Relaxed structures from a DFT study of Cd on Zr's site in Pb2ZrTiO6 (R3m)

They can include metastable forms and reference structures, such as a clean host or a free molecule. Learned potentials proposed many of the starting structures, and made any amorphous part.

A periodic cell (1 Cd, 36 O, 12 Pb, 6 Ti and 5 Zr atoms, charge +2), relaxed in HSE06:
60
Lattice="5.7339 -6.621 -4.7477 -2.867 8.2762 -4.7477 5.7339 6.621 4.7477" pbc="T T T"
O 3.714 0.027 -7.636
O 3.633 2.71 -7.571
Ti 2.932 1.731 -6.159
O 5.472 -1.55 -5.36
O 4.507 1.107 -5.332
O 4.41 5.609 -5.305
O 1.555 5.95 -5.331
O 7.299 6.021 -5.281
O 2.624 3.218 -5.129
Pb 0.015 3.409 -4.831
Pb 5.757 3.393 -4.774
Zr 2.97 4.992 -3.886
Zr 8.711 5.004 -3.905
Zr 5.74 0.049 -3.809
O 3.106 -3.369 -2.855
O 4.173 -0.754 -2.858
O 0.276 1.838 -2.865
O 6.029 1.859 -2.872
O 4.255 3.851 -2.854
O 1.152 4.788 -2.873
O 6.899 4.802 -2.866
O 1.29 8.204 -2.867
O 6.79 8.381 -2.871
O 3.864 9.299 -2.894
O 7.15 -0.968 -2.85
O 3.684 6.631 -2.821
Pb 5.699 -3.191 -2.553
Pb 8.568 1.505 -2.469
Pb 2.811 1.655 -2.295
Pb 0.061 6.559 -2.227
Pb 5.773 6.576 -2.227
Ti 2.885 -1.674 -1.497
Ti 8.631 -1.704 -1.477
Ti -0.115 3.253 -1.472
Ti 5.67 3.266 -1.456
Ti 2.925 8.293 -1.435
O 1.443 2.756 -0.651
O 2.643 -0.102 -0.611
O 8.356 0.031 -0.61
O 5.494 5.042 -0.593
O 1.592 7.197 -0.553
O 7.305 7.15 -0.637
O 4.484 7.704 -0.556
O 4.404 12.181 -0.62
O 4.479 2.347 -0.523
O 10.148 2.318 -0.473
O 7.235 2.688 -0.545
O 2.633 9.859 -0.509
Pb 0.04 0.044 -0.066
Pb 5.576 -0.019 -0.097
Pb 2.843 4.832 -0.002
Pb 8.572 4.893 -0.047
Zr 8.433 1.565 0.868
Zr 5.762 6.667 0.935
Cd 2.788 1.561 1.052
O 7.161 5.541 1.855
O 4.197 5.983 1.933
O 4.239 10.472 1.866
O 3.105 3.522 1.964
Pb 5.679 3.44 2.225

A periodic cell (1 Cd, 36 O, 12 Pb, 6 Ti and 5 Zr atoms), relaxed in HSE06:
60
Lattice="5.7339 -6.621 -4.7477 -2.867 8.2762 -4.7477 5.7339 6.621 4.7477" pbc="T T T"
O 3.169 0.137 -7.639
O 3.786 2.668 -7.57
Ti 2.921 1.636 -6.217
O 4.357 1.02 -5.27
O 4.373 5.618 -5.336
O 7.235 5.945 -5.349
O 5.581 -1.647 -5.232
O 2.591 3.243 -5.246
O 1.466 5.991 -5.154
Pb 0.001 3.34 -4.771
Pb 5.758 3.388 -4.794
Pb 2.904 8.241 -4.762
Zr 5.744 0.036 -3.862
Zr 2.914 4.881 -3.907
Zr 8.639 5.059 -3.873
O 0.156 1.782 -2.869
O 6.068 1.879 -2.933
O 4.256 3.797 -2.905
O 6.782 4.765 -2.906
O 3.65 6.616 -2.888
O 4.044 9.364 -2.854
O 3.026 -3.268 -2.827
O 7.138 -0.885 -2.82
O 4.158 -0.718 -2.806
O 1.287 4.357 -2.821
O 1.572 8.506 -2.83
O 6.767 8.462 -2.829
Pb 6.018 -3.283 -2.579
Pb 0.065 6.538 -2.476
Pb 8.569 1.536 -2.443
Pb 2.798 1.654 -2.308
Pb 5.733 6.619 -2.221
Ti 2.963 -1.669 -1.473
Ti 8.639 -1.68 -1.501
Ti 5.68 3.273 -1.496
Ti -0.051 3.321 -1.438
Ti 2.843 8.337 -1.441
O 2.599 -0.096 -0.588
O 8.384 0.032 -0.592
O 4.467 2.341 -0.595
O 1.422 2.642 -0.606
O 7.243 2.696 -0.583
O 5.453 5.008 -0.613
O 7.245 7.14 -0.61
O 4.506 7.655 -0.601
O 4.338 12.245 -0.592
O 10.128 2.361 -0.468
O 1.608 7.255 -0.52
O 2.64 9.882 -0.457
Pb 0.138 0.058 -0.051
Pb 2.834 4.863 -0.026
Pb 8.618 4.925 -0.004
Zr 8.551 1.625 0.88
Zr 5.724 6.641 0.923
Cd 2.941 1.555 1.012
O 7.132 5.549 1.849
O 2.841 3.538 1.902
O 4.131 5.915 1.886
O 4.248 10.629 1.928
Pb 5.865 3.402 2.265

A periodic cell (1 Cd, 36 O, 12 Pb, 6 Ti and 5 Zr atoms, charge +2), relaxed in DD-RSH-CAM with forces of up to 0.18 eV/Å left:
60
Lattice="5.7339 -6.621 -4.7477 -2.867 8.2762 -4.7477 5.7339 6.621 4.7477" pbc="T T T"
O 3.94 2.422 -7.462
Pb 2.941 4.726 -7.173
Ti 2.935 1.619 -6.119
O 5.812 -1.625 -5.328
O 1.252 5.658 -5.296
O 7.086 5.748 -5.293
O 4.187 0.764 -5.169
O 2.812 3.303 -5.173
O 4.184 5.944 -5.175
Pb 5.893 3.069 -4.853
Pb 0.173 3.371 -4.775
Pb 8.45 8.359 -4.661
Zr 8.642 4.992 -3.863
Zr 5.724 -0.079 -3.838
Zr 2.95 4.894 -3.769
O 7.113 3.974 -3.016
O 7.381 -0.701 -2.854
O 1.702 -0.634 -2.888
O 5.723 1.715 -2.923
O 1.306 4.172 -2.865
O 2.576 6.787 -2.862
O 4.143 8.83 -2.939
O 7.051 9.088 -2.856
O 4.309 -1.109 -2.825
O 8.4 6.655 -2.793
O 8.253 -3.139 -2.72
O 4.344 4.098 -2.642
Pb 8.457 1.51 -2.467
Pb 5.973 6.73 -2.477
Pb 0.157 6.354 -2.448
Pb 2.708 1.553 -2.342
Ti 5.9 3.445 -1.62
Ti 2.935 -1.595 -1.474
Ti -0.065 3.233 -1.461
Ti 3.014 8.128 -1.481
Ti 8.503 -1.792 -1.426
O 2.755 10.033 -0.945
O 7.187 2.389 -0.74
O 6.105 5 -0.657
O 3.043 -0.055 -0.55
O 8.661 -0.003 -0.616
O 1.395 2.534 -0.592
O 7.069 7.547 -0.553
O 1.364 7.664 -0.63
O 4.136 12.536 -0.623
O 4.219 7.373 -0.452
O 10.04 2.551 -0.436
O 4.5 2.766 -0.301
Pb 5.795 -0.155 -0.162
Pb 2.801 4.669 0.046
Pb 8.607 4.938 -0.039
Zr 8.434 1.613 0.833
O 4.937 2.175 0.903
Zr 5.825 6.634 0.863
Cd 2.766 1.514 1.011
O 7.937 3.369 1.824
O 4.665 5.202 1.809
O 5.754 8.342 1.946
O 4.378 10.754 1.872
Pb 5.807 3.506 2.466

A periodic cell (1 Cd, 36 O, 12 Pb, 6 Ti and 5 Zr atoms, charge +1, net moment 1 μB), relaxed in DD-RSH-CAM with forces of up to 0.24 eV/Å left:
60
Lattice="5.7339 -6.621 -4.7477 -2.867 8.2762 -4.7477 5.7339 6.621 4.7477" pbc="T T T"
O 3.865 2.421 -7.451
Pb 2.601 4.723 -7.171
Ti 2.924 1.576 -6.127
O 5.8 -1.628 -5.306
O 1.447 5.822 -5.299
O 2.693 3.304 -5.198
O 4.261 5.884 -5.229
O 7.172 5.882 -5.243
O 4.211 0.831 -5.149
Pb 2.916 7.837 -5.053
Pb 5.983 3.124 -4.872
Pb 2.903 -1.728 -4.712
Pb 0.204 3.233 -4.736
Pb 8.371 8.317 -4.661
Zr 5.707 -0.01 -3.863
Zr 8.731 4.966 -3.866
Zr 3.007 4.871 -3.803
O 7.087 4.165 -2.955
O 7.289 -0.795 -2.87
O 5.915 1.782 -2.923
O 1.323 4.243 -2.871
O 2.681 6.784 -2.881
O 7.003 9.011 -2.868
O 4.287 -0.909 -2.816
O 0.137 1.751 -2.842
O 8.429 6.654 -2.771
O 4.018 9.078 -2.806
O 4.39 4.054 -2.719
Pb 0.247 6.353 -2.485
Pb 6.02 6.698 -2.483
Pb 8.555 1.437 -2.422
Pb 2.636 1.492 -2.361
Ti 5.968 3.482 -1.67
Ti 8.615 -1.753 -1.501
Ti 2.87 -1.654 -1.456
Ti -0.065 3.251 -1.454
Ti 3.02 8.184 -1.432
O 1.348 7.585 -0.691
O 2.893 -0.064 -0.596
O 8.522 0.031 -0.553
O 4.431 2.549 -0.619
O 1.446 2.6 -0.606
O 7.252 2.583 -0.641
O 5.875 4.965 -0.552
O 2.669 9.933 -0.623
O 10.109 2.459 -0.473
O 7.067 7.496 -0.532
O 4.308 12.4 -0.535
O 4.248 7.445 -0.439
Pb 2.688 4.744 0.057
O 4.742 1.89 0.442
Zr 8.361 1.624 0.883
Zr 5.728 6.557 0.889
Cd 2.6 1.528 0.995
O 8.616 3.387 1.883
O 7.3 5.765 1.892
O 4.385 10.703 1.947
O 2.916 3.491 1.993
O 4.277 5.775 1.987
Pb 5.708 3.458 2.416

A periodic cell (1 Cd, 36 O, 12 Pb, 6 Ti and 5 Zr atoms), relaxed in DD-RSH-CAM with forces of up to 0.11 eV/Å left:
60
Lattice="5.7339 -6.621 -4.7477 -2.867 8.2762 -4.7477 5.7339 6.621 4.7477" pbc="T T T"
O 3.941 2.329 -7.453
Pb 2.591 4.873 -7.168
Ti 2.92 1.609 -6.132
O 5.751 -1.633 -5.345
O 1.455 5.781 -5.337
O 2.703 3.299 -5.197
O 4.297 5.818 -5.244
O 7.157 5.908 -5.219
O 4.174 0.794 -5.145
Pb 5.909 3.139 -4.809
Pb 0.211 3.249 -4.756
Pb 2.98 -1.681 -4.724
Pb 8.384 8.26 -4.651
Zr 5.782 -0.023 -3.89
Zr 8.677 4.933 -3.902
Zr 2.977 4.939 -3.824
O 4.342 -0.968 -2.873
O 7.305 -0.829 -2.862
O 5.81 1.751 -2.902
O 7.029 4.122 -2.94
O 1.291 4.263 -2.9
O 2.634 6.836 -2.902
O 7.039 8.986 -2.871
O 8.403 6.611 -2.772
O 4.055 9.075 -2.788
O 4.303 4.053 -2.694
Pb 0.169 6.364 -2.487
Pb 6.02 6.644 -2.466
Pb 8.679 1.427 -2.417
Pb 2.861 1.592 -2.308
Ti 5.922 3.422 -1.585
Ti 2.813 -1.688 -1.475
Ti 8.574 -1.722 -1.464
Ti -0.04 3.245 -1.49
Ti 3.002 8.185 -1.44
O 1.32 7.58 -0.679
O 2.61 9.944 -0.671
O 3.02 -0.077 -0.636
O 1.483 2.635 -0.631
O 4.394 2.573 -0.568
O 7.209 2.55 -0.6
O 8.563 0.039 -0.547
O 10.11 2.438 -0.515
O 5.847 4.979 -0.547
O 7.053 7.497 -0.545
O 4.341 12.429 -0.469
O 4.223 7.459 -0.435
Pb 5.604 -0.235 -0.302
Pb 2.828 4.703 0.021
O 4.725 1.794 0.584
Zr 8.397 1.615 0.903
Zr 5.787 6.582 0.911
Cd 2.611 1.548 0.998
O 8.678 3.368 1.892
O 7.337 5.751 1.893
O 5.846 8.399 1.889
O 4.341 10.685 1.922
O 3.034 3.525 1.987
O 4.291 5.859 1.994
Pb 5.535 3.374 2.279

A periodic cell (1 Cd, 36 O, 12 Pb, 6 Ti and 5 Zr atoms, charge -1, net moment 1 μB), relaxed in DD-RSH-CAM with forces of up to 0.12 eV/Å left:
60
Lattice="5.7339 -6.621 -4.7477 -2.867 8.2762 -4.7477 5.7339 6.621 4.7477" pbc="T T T"
O 3.015 0.106 -7.636
O 3.941 2.569 -7.564
Ti 2.895 1.644 -6.245
O 5.655 -1.652 -5.301
O 4.298 0.885 -5.315
O 2.727 3.264 -5.287
O 4.324 5.713 -5.338
O 7.159 5.871 -5.302
O 1.413 5.908 -5.193
Pb 0.016 3.347 -4.722
Pb 5.804 3.333 -4.729
Pb 2.93 8.26 -4.714
Zr 5.686 -0.016 -3.862
Zr 2.909 4.878 -3.928
Zr 8.608 5.003 -3.867
O 4.135 -0.845 -2.862
O 7.173 -0.837 -2.861
O 5.886 1.763 -2.914
O 4.359 3.94 -2.94
O 1.331 4.236 -2.866
O 7.031 4.199 -2.93
O 3.341 6.644 -2.871
O 4.154 9.188 -2.879
O 1.591 8.604 -2.835
O 7.028 8.805 -2.833
Pb 6.093 -3.393 -2.536
Pb 8.431 1.551 -2.412
Pb 0.038 6.57 -2.404
Pb 2.8 1.682 -2.261
Pb 5.637 6.763 -2.282
Ti 2.963 -1.679 -1.487
Ti 8.647 -1.684 -1.484
Ti -0.072 3.311 -1.475
Ti 5.703 3.324 -1.523
Ti 2.818 8.328 -1.456
O 4.383 2.451 -0.653
O 5.612 5.013 -0.655
O 2.662 -0.082 -0.645
O 8.445 0.027 -0.594
O 1.37 2.575 -0.628
O 7.172 2.58 -0.596
O 7.166 7.308 -0.608
O 4.392 7.571 -0.577
O 2.754 9.904 -0.55
O 4.301 12.321 -0.619
O 10.054 2.45 -0.531
O 1.517 7.321 -0.541
Pb 0.163 0.038 0.009
Pb 2.803 4.893 0.032
Pb 8.518 4.971 0
Zr 8.618 1.639 0.866
Zr 5.681 6.655 0.905
Cd 2.991 1.594 0.971
O 7.122 5.613 1.806
O 8.546 3.391 1.872
O 2.72 3.545 1.917
O 4.143 5.814 1.88
O 5.799 8.406 1.859
O 4.369 10.703 1.858
Pb 5.972 3.391 2.291

A periodic cell (1 Cd, 36 O, 12 Pb, 6 Ti and 5 Zr atoms, charge -2), relaxed in DD-RSH-CAM with forces of up to 0.13 eV/Å left:
60
Lattice="5.7339 -6.621 -4.7477 -2.867 8.2762 -4.7477 5.7339 6.621 4.7477" pbc="T T T"
O 4.04 2.509 -7.566
Pb 3.194 4.806 -7.227
Ti 2.872 1.651 -6.239
O 5.736 -1.642 -5.315
O 4.319 0.854 -5.338
O 2.836 3.29 -5.309
O 1.378 5.823 -5.252
O 4.296 5.801 -5.306
O 7.15 5.819 -5.31
Pb 0.037 3.326 -4.713
Pb 5.789 3.314 -4.712
Pb 2.91 8.251 -4.663
Zr 5.659 -0.025 -3.87
Zr 2.888 4.944 -3.887
Zr 8.628 4.989 -3.87
O 4.138 -0.886 -2.879
O 7.21 -0.761 -2.873
O 5.817 1.758 -2.937
O 1.351 4.11 -2.893
O 4.417 4.054 -2.929
O 7.101 4.104 -2.924
O 2.994 6.645 -2.865
O 8.661 6.722 -2.889
O 4.234 9.052 -2.892
O 1.611 8.802 -2.798
O 7.172 8.992 -2.829
Pb 8.416 1.56 -2.421
Pb 0.114 6.716 -2.388
Pb 5.7 6.69 -2.388
Pb 2.787 1.693 -2.272
Ti 2.947 -1.69 -1.508
Ti 8.648 -1.679 -1.474
Ti -0.067 3.335 -1.495
Ti 5.721 3.334 -1.519
Ti 2.852 8.307 -1.474
O 2.711 -0.083 -0.655
O 4.352 2.497 -0.685
O 8.526 0.035 -0.586
O 1.345 2.521 -0.641
O 7.165 2.509 -0.605
O 5.742 4.958 -0.602
O 4.349 7.442 -0.6
O 7.19 7.394 -0.564
O 2.874 9.9 -0.555
O 4.272 12.368 -0.616
O 10.032 2.51 -0.548
O 1.477 7.389 -0.547
Pb 0.205 0.059 0.027
Pb 8.472 4.955 -0.002
Pb 2.779 4.954 0.059
Zr 8.658 1.63 0.862
Cd 2.983 1.665 0.923
Zr 5.676 6.649 0.864
O 7.136 5.644 1.811
O 4.404 10.727 1.849
O 8.478 3.391 1.855
O 2.672 3.574 1.937
O 4.174 5.763 1.874
O 5.741 8.384 1.85
Pb 5.948 3.391 2.307

A periodic cell (1 Cd, 36 O, 12 Pb, 6 Ti and 5 Zr atoms, charge -1, net moment 1 μB), relaxed in DD-RSH-CAM with forces of up to 0.12 eV/Å left:
60
Lattice="5.7339 -6.621 -4.7477 -2.867 8.2762 -4.7477 5.7339 6.621 4.7477" pbc="T T T"
O 4.004 2.498 -7.566
Ti 2.916 1.693 -6.23
O 5.69 -1.641 -5.346
O 4.307 0.847 -5.33
O 2.83 3.303 -5.273
O 1.364 5.784 -5.282
O 7.115 5.826 -5.274
O 4.244 5.873 -5.29
Pb 0.09 3.348 -4.747
Pb 5.756 3.301 -4.71
Pb -2.679 8.26 -4.718
Zr 5.682 -0.014 -3.876
Zr 8.617 4.944 -3.913
Zr 2.889 5.003 -3.87
O 4.143 -0.889 -2.884
O 7.175 -0.81 -2.859
O 5.765 1.76 -2.932
O 4.394 4.11 -2.91
O 7.091 4.088 -2.918
O 1.325 4.173 -2.898
O 8.631 6.675 -2.89
O 2.803 6.772 -2.886
O 4.216 9.065 -2.916
O 7.145 8.954 -2.811
O 1.561 8.925 -2.718
Pb 6.024 -3.397 -2.454
Pb 8.462 1.599 -2.412
Pb 0.017 6.489 -2.393
Pb 5.911 6.671 -2.407
Pb 2.842 1.685 -2.293
Ti 2.942 -1.674 -1.51
Ti 8.666 -1.691 -1.499
Ti -0.058 3.28 -1.513
Ti 5.718 3.341 -1.503
Ti 2.918 8.188 -1.419
O 4.335 2.519 -0.676
O 1.354 2.552 -0.65
O 2.711 -0.084 -0.65
O 8.458 0.031 -0.583
O 7.146 2.479 -0.606
O 10.025 2.475 -0.571
O 5.761 4.949 -0.57
O 4.351 7.414 -0.587
O 7.192 7.385 -0.565
O 2.834 9.865 -0.597
O 4.266 12.355 -0.623
O 1.51 7.356 -0.518
Pb 5.978 -0.014 -0.071
Pb 8.51 4.976 -0.014
Pb 2.793 4.926 0.062
Zr 8.671 1.627 0.873
Cd 2.904 1.657 0.872
Zr 5.705 6.635 0.885
O 7.155 5.647 1.828
O 5.748 8.397 1.847
O 4.401 10.738 1.84
O 8.472 3.38 1.851
O 4.163 5.782 1.892
O 2.674 3.544 1.968
Pb 6.018 3.32 2.264

A periodic cell (1 Cd, 36 O, 12 Pb, 6 Ti and 5 Zr atoms, charge +2), relaxed in DD-RSH-CAM:
60
Lattice="5.7339 -6.621 -4.7477 -2.867 8.2762 -4.7477 5.7339 6.621 4.7477" pbc="T T T"
O 3.761 0.013 -7.638
O 3.624 2.676 -7.546
Ti 2.957 1.728 -6.11
O 5.497 -1.55 -5.38
O 1.551 5.935 -5.361
O 4.51 1.091 -5.32
O 4.41 5.63 -5.315
O 7.303 6.008 -5.308
O 2.662 3.223 -5.119
Pb 0.029 3.418 -4.807
Pb 5.775 3.396 -4.742
Zr 2.999 5.003 -3.882
Zr 8.739 5.014 -3.904
Zr 5.732 0.045 -3.807
O 7.159 -0.951 -2.859
O 4.179 -0.804 -2.885
O 0.247 1.836 -2.862
O 6.005 1.852 -2.865
O 4.306 3.879 -2.867
O 1.186 4.818 -2.902
O 6.928 4.833 -2.894
O 1.283 8.196 -2.859
O 6.749 8.367 -2.901
O 3.851 9.266 -2.893
O 3.707 6.621 -2.818
Pb 5.703 -3.174 -2.51
Pb 8.54 1.474 -2.449
Pb 2.776 1.652 -2.251
Pb 0.087 6.546 -2.213
Pb 5.782 6.573 -2.218
Ti 2.888 -1.68 -1.518
Ti 8.634 -1.704 -1.482
Ti -0.145 3.244 -1.473
Ti 5.653 3.262 -1.455
Ti 2.936 8.29 -1.423
O 1.416 2.738 -0.66
O 2.682 -0.105 -0.633
O 8.375 0.038 -0.634
O 7.202 2.661 -0.555
O 5.528 5.05 -0.616
O 1.58 7.21 -0.555
O 7.3 7.182 -0.644
O 4.49 7.689 -0.565
O 4.402 12.195 -0.641
O 10.126 2.329 -0.488
O 4.45 2.369 -0.533
O 2.669 9.85 -0.51
Pb 5.516 -0.01 -0.071
Pb 0.016 0.06 -0.015
Pb 2.828 4.829 0.017
Pb 8.558 4.876 -0.03
Zr 8.395 1.554 0.866
Zr 5.753 6.673 0.931
Cd 2.765 1.566 1.073
O 7.17 5.557 1.844
O 8.794 3.258 1.858
O 4.197 5.964 1.91
O 4.289 10.497 1.85
O 3.069 3.544 1.961
Pb 5.684 3.466 2.265

A periodic cell (1 Cd, 36 O, 12 Pb, 6 Ti and 5 Zr atoms), relaxed in DD-RSH-CAM with forces of up to 0.15 eV/Å left:
60
Lattice="5.7339 -6.621 -4.7477 -2.867 8.2762 -4.7477 5.7339 6.621 4.7477" pbc="T T T"
O 3.149 0.148 -7.637
O 3.8 2.644 -7.556
Ti 2.925 1.618 -6.208
O 4.376 5.631 -5.353
O 7.224 5.937 -5.363
O 5.612 -1.645 -5.252
O 4.346 0.99 -5.275
O 2.63 3.235 -5.254
O 1.455 5.957 -5.168
Pb 5.763 3.385 -4.762
Pb 0.015 3.349 -4.73
Pb 2.907 8.233 -4.716
Zr 5.734 0.025 -3.854
Zr 2.929 4.872 -3.919
Zr 8.639 5.078 -3.873
O 6.034 1.87 -2.926
O 4.286 3.819 -2.917
O 6.79 4.775 -2.921
O 3.678 6.6 -2.911
O 4.053 9.329 -2.859
O 7.155 -0.87 -2.838
O 4.161 -0.769 -2.821
O 1.308 4.328 -2.841
O 1.598 8.515 -2.811
O 6.75 8.451 -2.846
Pb 6.062 -3.311 -2.554
Pb 8.538 1.52 -2.409
Pb 0.083 6.527 -2.43
Pb 2.786 1.658 -2.269
Pb 5.732 6.622 -2.217
Ti 2.973 -1.674 -1.475
Ti 8.647 -1.677 -1.509
Ti 5.669 3.28 -1.501
Ti -0.075 3.319 -1.446
Ti 2.851 8.35 -1.423
O 2.63 -0.097 -0.6
O 8.394 0.035 -0.608
O 4.437 2.383 -0.609
O 1.384 2.612 -0.621
O 7.21 2.667 -0.592
O 5.484 5.022 -0.637
O 7.221 7.167 -0.622
O 4.495 7.63 -0.619
O 4.327 12.285 -0.595
O 10.094 2.397 -0.483
O 1.594 7.286 -0.517
O 2.678 9.892 -0.462
Pb 0.169 0.062 -0.024
Pb 2.827 4.87 -0.006
Pb 8.607 4.924 0.027
Zr 8.543 1.612 0.879
Zr 5.711 6.65 0.922
Cd 2.958 1.555 1.025
O 7.133 5.579 1.837
O 8.685 3.358 1.902
O 2.802 3.555 1.898
O 4.131 5.89 1.871
O 5.846 8.412 1.868
O 4.284 10.677 1.903
Pb 5.902 3.423 2.293

A periodic cell (36 O, 12 Pb, 6 Ti and 6 Zr atoms), relaxed in HSE06 with forces of up to 0.18 eV/Å left:
60
Lattice="5.7339 -6.621 -4.7477 -2.867 8.2762 -4.7477 5.7339 6.621 4.7477" pbc="T T T"
O 4.175 2.492 -7.618
Ti 2.905 1.655 -6.233
O 5.724 -1.66 -5.324
O 4.304 0.855 -5.313
O 2.826 3.293 -5.32
O 1.423 5.822 -5.311
O 4.313 5.762 -5.336
O 7.149 5.839 -5.28
Pb 0.063 3.33 -4.745
Pb 5.8 3.3 -4.742
Pb -2.81 8.261 -4.745
Pb 2.907 8.269 -4.738
Zr 5.71 -0.011 -3.872
Zr 8.635 4.949 -3.863
Zr 2.918 4.962 -3.872
O 4.179 -0.866 -2.864
O 7.207 -0.905 -2.885
O 5.815 1.742 -2.88
O 4.368 4.026 -2.861
O 1.354 4.144 -2.879
O 7.075 4.126 -2.867
O 2.893 6.718 -2.877
O 8.642 6.713 -2.884
O 1.487 9.008 -2.858
O 7.2 8.973 -2.863
O 4.189 9.108 -2.878
Pb 5.853 -3.297 -2.421
Pb 8.506 1.594 -2.425
Pb 2.849 1.687 -2.4
Pb 0.077 6.544 -2.432
Pb 5.839 6.669 -2.419
Ti 8.658 -1.672 -1.484
Ti 2.914 -1.645 -1.486
Ti -0.016 3.287 -1.48
Ti 5.729 3.325 -1.476
Ti 2.876 8.273 -1.475
O 2.805 -0.008 -0.563
O 8.537 0.004 -0.577
O 1.45 2.519 -0.577
O 4.321 2.451 -0.562
O 7.17 2.51 -0.571
O 10.072 2.461 -0.55
O 5.718 4.947 -0.554
O 1.469 7.409 -0.562
O 7.201 7.394 -0.57
O 4.314 7.474 -0.576
O 2.833 9.914 -0.554
O 4.314 12.389 -0.569
Pb 2.845 4.973 0
Pb 8.557 4.974 -0.004
Zr 2.899 1.648 0.9
Zr 8.64 1.647 0.876
Zr 5.72 6.634 0.887
O 2.833 3.414 1.883
O 8.548 3.395 1.878
O 7.199 5.703 1.871
O 4.178 5.781 1.882
O 5.799 8.385 1.875
O 4.393 10.692 1.886
Pb 5.93 3.31 2.306

A periodic cell (36 O, 12 Pb, 6 Ti and 6 Zr atoms), relaxed in DD-RSH-CAM with forces of up to 0.12 eV/Å left:
60
Lattice="5.7339 -6.621 -4.7477 -2.867 8.2762 -4.7477 5.7339 6.621 4.7477" pbc="T T T"
O 4.197 2.457 -7.63
Ti 2.905 1.665 -6.235
O 5.751 -1.657 -5.339
O 4.292 0.836 -5.325
O 2.865 3.299 -5.331
O 1.401 5.799 -5.315
O 4.285 5.795 -5.334
O 7.123 5.819 -5.284
Pb 0.063 3.337 -4.726
Pb 5.794 3.292 -4.719
Pb -2.785 8.245 -4.728
Pb 2.96 8.273 -4.731
Zr 5.694 -0.015 -3.871
Zr 8.631 4.948 -3.861
Zr 2.915 4.972 -3.857
O 4.18 -0.892 -2.865
O 7.21 -0.876 -2.899
O 5.778 1.738 -2.887
O 1.37 4.11 -2.889
O 4.389 4.053 -2.871
O 7.092 4.09 -2.877
O 2.867 6.72 -2.879
O 8.609 6.71 -2.884
O 1.508 9.04 -2.856
O 7.22 9.003 -2.867
O 4.207 9.081 -2.889
Pb 5.859 -3.293 -2.398
Pb 8.477 1.603 -2.402
Pb 2.825 1.702 -2.376
Pb 0.073 6.551 -2.405
Pb 5.84 6.684 -2.389
Ti 8.66 -1.68 -1.49
Ti 2.916 -1.643 -1.486
Ti -0.028 3.283 -1.481
Ti 5.721 3.331 -1.477
Ti 2.876 8.269 -1.478
O 2.815 -0.005 -0.573
O 8.529 -0.001 -0.587
O 1.425 2.5 -0.585
O 4.295 2.483 -0.575
O 7.142 2.485 -0.582
O 10.049 2.483 -0.557
O 5.749 4.948 -0.565
O 1.457 7.439 -0.57
O 7.191 7.424 -0.576
O 4.303 7.458 -0.578
O 2.867 9.92 -0.571
O 4.295 12.419 -0.579
Pb 2.815 4.974 0.019
Pb 8.526 4.982 0.016
Zr 2.915 1.645 0.905
Zr 8.648 1.646 0.874
Zr 5.699 6.635 0.893
O 2.8 3.411 1.881
O 8.506 3.394 1.871
O 7.207 5.731 1.857
O 4.178 5.757 1.888
O 5.767 8.386 1.873
O 4.415 10.724 1.873
Pb 5.941 3.294 2.321

A periodic cell (1 Cd, 36 O, 12 Pb, 6 Ti and 5 Zr atoms, charge -1, net moment 1 μB), relaxed in HSE06 with forces of up to 0.15 eV/Å left:
60
Lattice="5.7339 -6.621 -4.7477 -2.867 8.2762 -4.7477 5.7339 6.621 4.7477" pbc="T T T"
O 4.01 2.511 -7.573
Ti 2.919 1.695 -6.232
O 5.698 -1.642 -5.335
O 4.316 0.854 -5.323
O 2.826 3.31 -5.266
O 1.358 5.782 -5.273
O 7.108 5.824 -5.257
O 4.229 5.877 -5.288
Pb 0.09 3.347 -4.766
Pb 5.764 3.299 -4.727
Pb -2.674 8.268 -4.748
Zr 5.687 -0.019 -3.881
Zr 8.619 4.946 -3.911
Zr 2.888 5.002 -3.877
O 4.148 -0.884 -2.878
O 5.768 1.76 -2.923
O 4.391 4.112 -2.903
O 7.094 4.09 -2.905
O 1.334 4.167 -2.884
O 8.63 6.682 -2.885
O 2.786 6.777 -2.884
O 4.209 9.068 -2.904
O 7.179 -0.814 -2.849
O 7.139 8.949 -2.802
O 1.546 8.887 -2.732
Pb 6.013 -3.388 -2.48
Pb 8.459 1.595 -2.435
Pb 0.024 6.488 -2.417
Pb 5.915 6.682 -2.432
Pb 2.847 1.692 -2.324
Ti 2.935 -1.666 -1.508
Ti 8.665 -1.695 -1.503
Ti -0.051 3.275 -1.505
Ti 5.718 3.344 -1.494
Ti 2.911 8.2 -1.419
O 4.331 2.512 -0.665
O 2.699 -0.071 -0.643
O 8.456 0.029 -0.575
O 1.371 2.549 -0.635
O 7.146 2.482 -0.587
O 10.028 2.47 -0.558
O 5.759 4.954 -0.559
O 4.355 7.417 -0.584
O 7.199 7.38 -0.553
O 2.82 9.881 -0.588
O 4.258 12.359 -0.616
O 1.514 7.351 -0.496
Pb 5.967 -0.01 -0.091
Pb 2.798 4.919 0.036
Pb 8.515 4.98 -0.035
Cd 2.919 1.649 0.872
Zr 8.664 1.623 0.871
Zr 5.711 6.632 0.881
O 7.159 5.646 1.837
O 4.401 10.734 1.845
O 8.472 3.377 1.858
O 4.166 5.781 1.896
O 5.76 8.391 1.856
O 2.675 3.524 1.963
Pb 6.013 3.318 2.241
